DFT results

With DFT-PBE, we obtain for CoNi2Al3 [No. 11] a formation energy of -0.62 eV per atom. With DFT-PBEsol, we obtain for Cu5ZnO6 [No. 38] a formation energy of -0.60 eV per atom. As measured, CrSb (P63/mmc) has a formation enthalpy of -6 kJ/mol, or -0.031 eV per atom (give or take 0.028, at 298 K, by direct synthesis calorimetry). Calculations on NiAs-type CrSb [P63/mmc] (started as Pnma) with AM05 (remark: doubtful: it includes the strain energy of another functional's geometry) yield a formation energy of 0.24 eV per atom. With MACE-MPA-0 (machine-learned potential), we obtain for Sn2SrCaNb4O12 [I4/mmm] a formation energy of -2.43 eV per atom. With DFT (LDA), we obtain for Sr2HfSnO6 [No. 225] a formation energy of -3.22 eV per atom. With MACE-MPA-0 (machine-learned potential), we obtain for PtFe2 [P-3m1] a formation energy of -0.01 eV per atom. With DFT-r2SCAN, we obtain for W2MoN3 [No. 71] (remark: doubtful: it includes the strain energy of another functional's geometry) a formation energy of 0.07 eV per atom. With DFT (LDA), we obtain for Ag2PbSnS5 [P3m1] a formation energy of -0.27 eV per atom. Calculations on Cu4BiAs [No. 99] with DFT-PBEsol yield a formation energy of 0.09 eV per atom. With SevenNet-l3i5+D3(BJ) (machine-learned potential), we obtain for Sr2ZrSnO6 [P4mm] a formation energy of -2.80 eV per atom. Calculations on ordered Sn0.5Ge0.5Te [No. 8] with PET-OMat-S (machine-learned potential) yield a formation energy of -0.19 eV per atom. Calculations on Mg6TeSO12 [No. 148] with DFT-PBE (remark: doubtful: it includes the strain energy of another functional's geometry) yield a formation energy of -1.93 eV per atom. With LAK, we obtain for AlB6N4Sb3 [No. 8] (remark: doubtful: it includes the strain energy of another functional's geometry) a formation energy of -0.23 eV per atom. With PET-OMat-S+D3(BJ) (machine-learned potential), we obtain for ordered Ge1.5Si1.5N4 [No. 44] a formation energy of -0.64 eV per atom. With DFT (LDA), we obtain for BiSbS2I2 [No. 31] (remark: doubtful: it includes the strain energy of another functional's geometry) a formation energy of -0.61 eV per atom. With DFT (LDA), we obtain for ZrNbSiN [No. 160] a formation energy of -1.06 eV per atom.